Experimentally, WO3 (P21/c) has a volume of 13.24 Å³/atom (diffraction). When WO3 [I41md] is calculated with DFT (r2SCAN), the mean atomic volume is 17.1 Å^3/atom.
When SrTe2O6 [P3] is calculated with DFT (r2SCAN), the mean atomic volume is 14.8 Å^3/atom.
When SrPd2Zn3 [P6/mmm] is calculated with DFT (r2SCAN), the mean atomic volume is 18.3 Å^3/atom.
When DyInPb2 [P4/mmm] is calculated with DFT (r2SCAN), the mean atomic volume is 27.1 Å^3/atom.
When Mo5Re3 [P42/nnm] is calculated with DFT (r2SCAN), the mean atomic volume is 15.4 Å^3/atom.
When BaAsO2I [Ama2] is calculated with r²SCAN+rVV10, the mean atomic volume is 23.1 Å^3/atom.
We ran DFT (r2SCAN) on TiCoAl5 [P4/mmm] and found that its mean atomic volume is 15.1 Å^3/atom.
When PbPo(BO3)2 [R-3] is calculated with DFT (r2SCAN), the mean atomic volume is 13.4 Å^3/atom.
When Ba2Pt [P-3m1] is calculated with DFT (PBEsol), the mean atomic volume is 42.8 Å^3/atom.
When CaGa2As2 [R-3m] is calculated with rev-vdW-DF2, the mean atomic volume is 23.1 Å^3/atom.
We ran DFT (r2SCAN) on BaIrIn5 [P4/mmm] and found that its mean atomic volume is 25.9 Å^3/atom.
We ran DFT (r2SCAN) on LiLaPbSi [Cmcm] and found that its mean atomic volume is 23.3 Å^3/atom.